Simulation summary

1. LaYBiSe [Cm, No. 8]: HSE06 density of states within about 0.4 eV of the Fermi level 0.368 states/eV per atom
2. MoAsP [C2/m, No. 12]: revTPSS density of states within about 0.2 eV of the Fermi level 0.375 states/eV per atom
3. GaAl2BAs4 [Amm2]: PET-OMAD-S (machine-learned potential) (remark: without LO-TO splitting) top optical phonon 532 cm⁻¹
4. MgSe2 [Pnnm]: PBEsol on HSE06 bands+SOC electron mobility at 300 K (mean over directions) 120.4 cm²/(V s), hole mobility at 300 K (mean over directions) 33.94 cm²/(V s)
5. LuCoPO [P4/nmm]: PBEsol density of states within about 0.2 eV of the Fermi level 0.314 states/eV per atom, spin polarisation near the Fermi level 24.88 %, largest spin moment on one atom 0.423 μB
6. Ru3ZnGe2 [P4/mmm]: r2SCAN+SOC density of states within about 0.4 eV of the Fermi level 0.625 states/eV per atom
7. Y2ZnAlC [P4/mmm]: vdW-DF2 energy of formation -0.42 eV per atom
8. NbTa$_3$ [P4/mmm, No. 123]: PET-OMAD-S (machine-learned potential) energy of formation 0.00 eV per atom
9. chalcopyrite AgFeSe$_2$: r2SCAN (remark: without LO-TO splitting) top optical phonon 261 cm⁻¹
10. Hf$_2$SnS$_6$ [P$\bar{3}$m1, No. 164], under an applied pressure of 0.5 GPa: SCAN+rVV10 volume 22.1 Å³ per atom
11. HfS$_3$ [P2$_1$/m, No. 11], +3% [100] uniaxial strain: LDA energy relative to the unstrained cell 5.392 meV/atom, uniaxial stress, positive in tension 3.212 GPa
12. Ru$_2$AlSi [Fm$\bar{3}$m, No. 225]: PBEsol calculated band gap 0.00 eV
13. Heusler LiIrGa$_2$: PBEsol volume 13.6 Å³ per atom [experiment: volume 13.53 Å³/atom (diffraction)]
14. CsMgP [P4/nmm, No. 129]: r2SCAN density 3.562 g/cm³, mean distance to the nearest neighbour 2.960 Å, lattice constant a 4.514 Å, lattice constant c 8.612 Å, mean distance from the Cs site to its 13 nearest neighbours 3.851 Å
15. HfOsIrAl [F-43m]: LDA (remark: doubtful: the gap is so narrow that the bands may be inverted) mean electron mass 0.34 electron masses
16. Ag$_3$In [P6$_3$/mmc, No. 194]: r2SCAN+rVV10 density of states within about 0.2 eV of the Fermi level 0.288 states/eV per atom
17. RbSr$_2$TaO$_5$ [Immm, No. 71]: r2SCAN+D3(BJ)-ATM mean electron mass 1.45 electron masses
18. Sn$_3$S$_5$Se [P31m, No. 157], biaxially strained by +0.75% in the (0001) plane: HSE06+D3(BJ) (remark: without LO-TO splitting) top optical phonon 340 cm⁻¹
19. TaPtGa [P6$_3$/mmc, No. 194]: PET-OMat-S (machine-learned potential) lowest optical phonon at the zone centre (negative if imaginary) 49.04 cm⁻¹
20. TaTe$_2$ [R3m, No. 160]: rVV10 calculated band gap 0.00 eV [experiment: TaTe2 (C2/m): band gap 0 eV (metallic, no gap)]
21. ZnHfN$_2$ [I4$_1$/amd, No. 141]: LDA lowest optical phonon at the zone centre (negative if imaginary) -78.54 cm⁻¹
22. TaMoCN [Pmn21]: HSE06 (remark: doubtful: it includes the strain energy of another functional's geometry) energy of formation -0.51 eV per atom
23. Ag$_2$Cu$_3$Al$_3$ [R32, No. 155], cell parameters taken from Ag$_2$Zn$_3$Al$_3$: HSE06 density of states within about 0.2 eV of the Fermi level 0.324 states/eV per atom
24. MgHg$_5$S$_2$Te$_4$ [P3m1, No. 156], under an applied pressure of 6 GPa: revM06 volume 28.6 Å³ per atom
25. FrCs$_3$Br$_4$ [Cmmm, No. 65], biaxially strained by -1.5% in the (010) plane: HSE06 calculated smallest direct gap 5.380 eV
26. Pd$_2$AgSn$_2$ [P$\bar{3}$m1, No. 164]: PET-OMat-S (machine-learned potential) (remark: without LO-TO splitting) top optical phonon 176 cm⁻¹
27. Li$_3$AgSr$_4$As$_4$ [I$\bar{4}$2m, No. 121]: HSE06 density 4.538 g/cm³, mean distance to the nearest neighbour 2.890 Å, lattice constant a 6.302 Å, lattice constant c 14.35 Å, mean distance from Li to its 4 nearest neighbours 2.739 Å, mean distance from Ag to its 4 nearest neighbours 2.787 Å
28. HfNb$_3$CN$_3$ [Pm$\bar{3}$m, No. 221]: LDA volume 10.8 Å³ per atom
29. CaSnO$_3$ [Cmcm, No. 63]: HSE06 calculated band gap 4.27 eV [experiment: CaSnO3 (orthorhombic perovskite, Pnma): band gap 4.4 eV]
30. AuCd [Pnma, No. 62]: PBEsol lowest optical phonon at the zone centre (negative if imaginary) 51.28 cm⁻¹
31. MgAu$_2$Al [P6$_3$/mmc, No. 194]: HSE06 volume 18.0 Å³ per atom
32. CsLaMo2O8 [P-3m1]: r2SCAN mean electron mass 1.41 electron masses